First-principles data

GdFe2Ge2 (I4/mmm)
functional: GGA-PBEsol
cell parameter a: 3.985 Å
lattice constant c: 9.860 Å
density: 8.787 g cm⁻³
avg. NN distance r_NN: 2.466 Å
measured: a = 3.989 Å (ThCr2Si2 type, powder, X-ray diffraction)

cesium silver antimony chloride (Cs2AgSbCl6) (P4/mmm, #123), at a pressure of 6 GPa
functional: GGA-PBE
cell parameter a: 5.130 Å
lattice constant c: 10.34 Å
density: 4.323 g cm⁻³
avg. NN distance r_NN: 2.734 Å

Cd2ZnS3 (Imm2, #44), at a pressure of 3 GPa
functional: GGA-PBE
cell parameter a: 3.989 Å
lattice constant b: 12.05 Å
lattice constant c: 5.711 Å
density: 4.675 g cm⁻³
avg. NN distance r_NN: 2.394 Å
shortest Zn–X distance (X in the first shell): 2.322 Å

SnBi2Se2S (Imm2, #44), [010] axis strained uniaxially by -0.5%
functional: GGA-PBE
cell parameter a: 4.634 Å
lattice constant b: 6.044 Å
lattice constant c: 11.73 Å
density: 7.347 g cm⁻³
avg. NN distance r_NN: 2.991 Å
shortest Sn–X distance (X in the first shell): 2.975 Å

ordered Sn0.125Si0.875 (P-43m, #215)
functional: GGA-PBE
cell parameter a: 5.613 Å
density: 2.960 g cm⁻³
avg. NN distance r_NN: 2.413 Å

ordered Sr0.5Ca0.5RuO3 (I-42m, #121), at a pressure of 12 GPa
functional: GGA-PBEsol
cell parameter a: 5.311 Å
lattice constant c: 7.745 Å
density: 6.474 g cm⁻³
avg. NN distance r_NN: 2.028 Å
shortest O–X distance (X in the first shell): 1.936 Å
distance from O to its farthest first-shell neighbor: 1.941 Å

HfTiC2 (R-3m), -1.5% biaxial strain in the (0001) plane
functional: r²SCAN
cell parameter a: 3.134 Å
lattice constant c: 15.64 Å
density: 9.379 g cm⁻³
avg. NN distance r_NN: 2.212 Å
shortest Hf–X distance (X in the first shell): 2.266 Å
distance from Hf to its farthest first-shell neighbor: 2.266 Å

MnFeNi6 (P4/mmm), -3% biaxial strain in the (001) plane
functional: GGA-PBEsol
cell parameter a: 3.394 Å
lattice constant c: 7.231 Å
density: 9.229 g cm⁻³
avg. NN distance r_NN: 2.400 Å
shortest Ni–X distance (X in the first shell): 2.400 Å
distance from Ni to its farthest first-shell neighbor: 2.497 Å

Zr3CN (R3c, #161)
functional: GGA-PBEsol
cell parameter a: 5.656 Å
lattice constant c: 15.80 Å
density: 6.820 g cm⁻³
avg. NN distance r_NN: 2.264 Å
shortest Zr–X distance (X in the first shell): 2.259 Å
distance from Zr to its farthest first-shell neighbor: 2.314 Å

CuPt-ordered InGaSb2 (R3m), +1.2% uniaxial strain along [0001]
functional: GGA-PBE
cell parameter a: 4.535 Å
lattice constant c: 22.57 Å
density: 5.303 g cm⁻³
avg. NN distance r_NN: 2.751 Å
shortest In–X distance (X in the first shell): 2.828 Å
distance from In to its farthest first-shell neighbor: 2.887 Å

KH3F4 (R-3c, #167), [1-100] axis strained uniaxially by +4.5%
functional: GGA-PBE
cell parameter a: 7.680 Å
lattice constant c: 12.48 Å
density: 1.897 g cm⁻³
avg. NN distance r_NN: 1.267 Å
shortest K–X distance (X in the first shell): 2.737 Å
distance from K to its farthest first-shell neighbor: 2.818 Å
measured: unstrained KH3F4 (R-3c): a = 7.458, c = 11.818 Å (diffraction)

2H-copper scandium oxide (P63/mmc, #194), -2% biaxial strain parallel to (0001)
functional: GGA-PBEsol
cell parameter a: 3.135 Å
lattice constant c: 11.43 Å
density: 4.794 g cm⁻³
avg. NN distance r_NN: 1.886 Å
shortest Sc–X distance (X in the first shell): 2.087 Å
distance from Sc to its farthest first-shell neighbor: 2.087 Å
measured: unstrained CuScO2 (delafossite, 2H, P63/mmc): a = 3.223, c = 11.413 Å

In2Al4NSb5 (P3m1, #156), at a pressure of 3 GPa
functional: GGA-PBEsol
cell parameter a: 4.176 Å
lattice constant c: 20.82 Å
density: 5.074 g cm⁻³
avg. NN distance r_NN: 2.479 Å
shortest Al–X distance (X in the first shell): 1.843 Å
distance from Al to its farthest first-shell neighbor: 2.634 Å

In2AlAs3 (P3m1, #156)
functional: GGA-PBEsol
cell parameter a: 4.205 Å
lattice constant c: 10.30 Å
density: 5.066 g cm⁻³
avg. NN distance r_NN: 2.540 Å

ordered Hg2Sn0.5Ge0.5Se4 (C2, #5), [010] axis strained uniaxially by +3.6%
functional: GGA-PBE
cell parameter a: 8.227 Å
lattice constant b: 12.27 Å
lattice constant c: 8.230 Å
density: 6.496 g cm⁻³
avg. NN distance r_NN: 2.565 Å
shortest Sn–X distance (X in the first shell): 2.585 Å

δ-MoN (P63mc), -1% biaxial strain in the (0001) plane
functional: GGA-PBE
cell parameter a: 5.686 Å
lattice constant c: 5.692 Å
density: 9.165 g cm⁻³
avg. NN distance r_NN: 2.142 Å
shortest Mo–X distance (X in the first shell): 2.125 Å
distance from Mo to its farthest first-shell neighbor: 2.221 Å
measured: unstrained MoN (hexagonal): density 9.18 g/cm³ (theoretical density); unstrained MoN (hexagonal, P63mc): a = 5.725, c = 5.608 Å (superstructure cell with doubled axes)

Ge8Si7C (Cm, #8)
functional: DFT-LDA
cell parameter a: 12.58 Å
lattice constant b: 3.804 Å
lattice constant c: 13.20 Å
density: 4.217 g cm⁻³
avg. NN distance r_NN: 2.264 Å
lattice parameter β (conventional cell): 100.2 °

PIrO3 (P4mm), at 5 GPa
functional: GGA-PBEsol
cell parameter a: 3.882 Å
lattice constant c: 3.853 Å
density: 7.755 g cm⁻³
avg. NN distance r_NN: 1.979 Å
mean first-shell distance at the Ir site: 1.906 Å

ZrPtNi2Si4 (Pm, #6)
functional: r²SCAN
cell parameter a: 5.100 Å
lattice constant b: 3.524 Å
lattice constant c: 6.683 Å
density: 7.361 g cm⁻³
avg. NN distance r_NN: 2.363 Å
lattice parameter β (conventional cell): 104.3 °

ordered In0.125Ga0.5Al0.375N (Cm, #8), [001] axis strained uniaxially by +3%
functional: GGA-PBE
cell parameter a: 11.89 Å
lattice constant b: 3.196 Å
lattice constant c: 11.53 Å
density: 5.072 g cm⁻³
avg. NN distance r_NN: 1.955 Å
shortest Al–X distance (X in the first shell): 1.923 Å

ordered In0.8Ga0.2As0.4Sb0.6 (Cm, #8), +0.75% biaxial strain parallel to (100)
functional: GGA-PBEsol
cell parameter a: 14.67 Å
lattice constant b: 4.478 Å
lattice constant c: 10.94 Å
density: 5.586 g cm⁻³
avg. NN distance r_NN: 2.634 Å
shortest Sb–X distance (X in the first shell): 2.664 Å

ordered Sn0.5Si0.125Ge0.375 (P3m1, #156), -1.5% biaxial strain parallel to (0001)
functional: GGA-PBEsol
cell parameter a: 4.231 Å
lattice constant c: 14.16 Å
density: 5.454 g cm⁻³
avg. NN distance r_NN: 2.603 Å
shortest Sn–X distance (X in the first shell): 2.588 Å
distance from Sn to its farthest first-shell neighbor: 2.652 Å

ordered Ge0.5Si0.5S2 (I-4, #82)
functional: GGA-PBE
cell parameter a: 5.733 Å
lattice constant c: 8.892 Å
density: 2.602 g cm⁻³
avg. NN distance r_NN: 2.167 Å
shortest S–X distance (X in the first shell): 2.148 Å
distance from S to its farthest first-shell neighbor: 2.260 Å

PtNi3Ge2Si2 (Pm, #6)
functional: GGA-PBEsol
cell parameter a: 5.321 Å
lattice constant b: 3.442 Å
lattice constant c: 11.59 Å
density: 8.957 g cm⁻³
avg. NN distance r_NN: 2.329 Å
lattice parameter β (conventional cell): 90.14 °

SrAl2HfO6 (Imm2), +2% biaxial strain in the (100) plane
functional: GGA-PBE
cell parameter a: 5.316 Å
lattice constant b: 7.659 Å
lattice constant c: 5.355 Å
density: 6.337 g cm⁻³
avg. NN distance r_NN: 1.982 Å
shortest Al–X distance (X in the first shell): 1.872 Å

Sr3ZrTi2O9 (P-3m1), +3% uniaxial strain along [0001]
functional: DFT-LDA
cell parameter a: 5.521 Å
lattice constant c: 7.046 Å
density: 5.301 g cm⁻³
avg. NN distance r_NN: 2.102 Å
shortest Sr–X distance (X in the first shell): 2.724 Å
distance from Sr to its farthest first-shell neighbor: 2.998 Å

Li3MnFe2O6 (C2/m)
functional: PBE+U
cell parameter a: 12.81 Å
lattice constant b: 3.019 Å
lattice constant c: 6.024 Å
lattice parameter β (conventional cell): 103.9 °

SrCo2HfO6 (R-3c)
functional: PBE+U
cell parameter a: 5.469 Å
lattice constant c: 34.03 Å

In2CS (P3m1, #156), +1% biaxial strain parallel to (0001)
functional: GGA-PBEsol
cell parameter a: 3.828 Å
lattice constant c: 6.590 Å
density: 5.435 g cm⁻³
avg. NN distance r_NN: 2.278 Å
shortest S–X distance (X in the first shell): 2.556 Å
distance from S to its farthest first-shell neighbor: 2.744 Å

Pb3HgVP4 (P-43m, #215), at a pressure of 6 GPa
functional: GGA-PBEsol
cell parameter a: 6.029 Å
density: 7.556 g cm⁻³
avg. NN distance r_NN: 2.479 Å
shortest V–X distance (X in the first shell): 2.192 Å
distance from V to its farthest first-shell neighbor: 2.192 Å
ΔV/V: -8.702 %

high tridymite (silica)
functional: GGA-PBEsol
cell parameter a: 5.246 Å
lattice constant c: 8.562 Å
density: 1.955 g cm⁻³
avg. NN distance r_NN: 1.606 Å
measured: a = 5.01, c = 8.18 Å (α-tridymite, hexagonal cell), density 2.2 g/cm³ (high tridymite, high-temperature form)

Mg2CdCo3O6 (P3m1, #156)
functional: GGA-PBE
cell parameter a: 3.042 Å
lattice constant c: 15.26 Å
density: 5.890 g cm⁻³
avg. NN distance r_NN: 2.142 Å